First-principles data

Q: What does r2SCAN+rVV10 give for Ni₂Cu₂N (P4/mmm) (+0.8% [110] uniaxial strain) (remark: doubtful)?
A: The DOS within ~0.2 eV of EF is 0.418 states/eV per atom and the spin polarization around the Fermi energy is -42.65 %.

Q: What does DFT (PBE) give for Cu₃AsP₂Cl₂ (Fmm2)?
A: The DOS within ~0.2 eV of EF is 0.438 states/eV per atom.

Task: estimate the DFT (r2SCAN) result for TaSi (Cmmm).
Answer: DOS within ~0.2 eV of EF 0.391 states/eV per atom, Fermi-surface average of vF 8.637 10⁵ m/s, isotropic shear modulus μ (Hill approximation) 98.38 GPa, Young's modulus E in the Hill approximation 251.3 GPa, Hill-averaged Poisson ratio 0.277 and longitudinal sound speed in the polycrystalline material 5.362 km/s

Q: What does DFT (r2SCAN) give for rocksalt YSe?
A: The DOS within ~0.2 eV of EF is 0.485 states/eV per atom, the Fermi-surface average of vF is 8.753 10⁵ m/s and the Tm is 2161 K.
When it is measured, the melting point is 2390 K (polycrystal, visual polythermal analysis).

Task: estimate the DFT (PBE) result for Sr₂WO₄ (I4/mmm) (under an applied pressure of 6 GPa).
Answer: DOS within ~0.2 eV of EF 0.315 states/eV per atom

Q: What does DFT-LDA give for Hf2ZrCN2 (P-3m1) (+3% uniaxial strain along [0001])?
A: The DOS within ~0.2 eV of EF is 0.267 states/eV per atom.

Task: estimate the AM05 result for Ni₄Al₂BiSb (Pm) (+1% [001] uniaxial strain, lateral dimensions fixed).
Answer: DOS within ~0.2 eV of EF 0.492 states/eV per atom, ΔE vs. the undeformed cell 0.676 meV per atom and uniaxial normal stress (compression negative) 1.430 GPa

Q: What does DFT (PBEsol) give for HfNbO₄ (P4̄m2) (-3% [100] uniaxial strain)?
A: The DOS within ~0.2 eV of EF is 0.659 states/eV per atom, the ΔE vs. the undeformed cell is 9.195 meV per atom and the uniaxial normal stress (compression negative) is -8.880 GPa.

Q: What does DFT (r2SCAN) give for NiSi2 (Fm-3m) (-4.5% uniaxial strain along [001])?
A: The DOS within ~0.2 eV of EF is 0.263 states/eV per atom and the Fermi-surface average of vF is 6.551 10⁵ m/s.

Q: What does DFT (PBEsol) give for Sr₂CrGeO₆ (Fm3̄m)?
A: The DOS within ~0.2 eV of EF is 0.371 states/eV per atom, the spin polarization around the Fermi energy is 100 % and the largest local spin magnetic moment μ_spin is 1.907 Bohr magnetons.

Q: What does SCAN give for MoReSSe₃ (P3m1) (under an applied pressure of 4 GPa)?
A: The DOS within ~0.2 eV of EF is 0.435 states/eV per atom.

Q: What does DFT (PBE) give for tetragonal La₂CoO₄ (I4/mmm)?
A: The DOS within ~0.2 eV of EF is 0.417 states/eV per atom and the largest local spin magnetic moment μ_spin is 1.563 Bohr magnetons.
In experiments on La2CoO4 (Cmce), the ordered moment is 2.9 μB (for Co).